Computed values

1. Cl₂CuO₂Sn₂ [C2/m]: r²SCAN total magnetic moment per atom 0.14 μ_B/atom
2. TiNiPd₂ intermetallic [P4/mmm], 6 GPa: HSE calculated band gap 0.00 eV
3. ordered Mg₀.₂₅Cd₀.₂₅Zn₀.₅Se₀.₅S₀.₅ [C2], ε_biax = -2.25% in the (001) plane: GGA-PBEsol (remark: without LO-TO splitting) highest optical phonon frequency at Γ 368 cm⁻¹
4. SiO2 [C2221], +1.5% uniaxial strain along [001]: HSE calculated band gap 7.45 eV [observed: unstrained SiO2 (phase not stated): band gap = 9.0 eV (300 K)]
5. Ge2C3 [R3m]: optPBE-vdW calculated band gap 0.00 eV
6. SrMgZnGa₂ intermetallic [I-4m2], 2 GPa: r2SCAN+D3(BJ) V/N 20.7 Å³/atom
7. potassium lithium thorium oxide K₂Li₂ThO₄ [C2/m]: GGA-PBEsol V/N 15.9 Å³/atom
8. ordered SnS₀.₂₅Te₀.₇₅ [C2/m]: GGA-PBEsol V/N 29.0 Å³/atom
9. Al₂Ga₂N₃P [Cmm2]: GGA-PBEsol lowest ω_opt(Γ) (< 0 if imaginary) 147.7 cm⁻¹
10. Ba2Cu3S5 [Cmmm], +1% biaxial strain in the (001) plane: HSE V/N 24.6 Å³/atom
11. zinc selenide (ZnSe) [R3m]: PET-OMat-S (machine-learned potential) V/N 23.6 Å³/atom [observed: ZnSe (F-43m): volume = 22.55 Å³/atom (diffraction)]
12. ordered InP₀.₅As₀.₅ [R-3m]: r²SCAN (remark: without LO-TO splitting) highest optical phonon frequency at Γ 363 cm⁻¹